First-principles data

When a neutral O self-interstitial (O_{i}) in monoclinic RaMn2O3 (C2/m) (supercell of 36 atoms) is calculated with DFT (r2SCAN), the computed maximum bandgap in the neighbourhood of the Fermi energy is 0.627 eV and the computed HOMO-LUMO energy gap ΔEHL is 0.627 eV.
When orthorhombic Ag2SbBS4 (Pmn21) is calculated with hybrid DFT (HSE06), the computed maximum bandgap in the neighbourhood of the Fermi energy is 1.917 eV and the computed HOMO-LUMO energy gap ΔEHL is 1.917 eV.
We ran r2SCAN+D3(BJ) on a neutral vacancy on the H sublattice (V_{H}) in hexagonal KHBr2 (P63/mmc) (supercell of 32 atoms) and found that its computed maximum bandgap in the neighbourhood of the Fermi energy is 3.368 eV and its computed HOMO-LUMO energy gap ΔEHL is 1.206 eV.
When Zn incorporated on the Nb sublattice (Zn_{Nb}) in ferroelectric LiNbO3 (1 in every 8 substituted) is calculated with hybrid DFT (HSE06) (remark: doubtful), the computed maximum bandgap in the neighbourhood of the Fermi energy is 2.192 eV. Experiment gives undoped LiNbO3 (R3c) an optical gap of 3.91 eV (UV absorption edge at an absorption coefficient of 20 cm-1).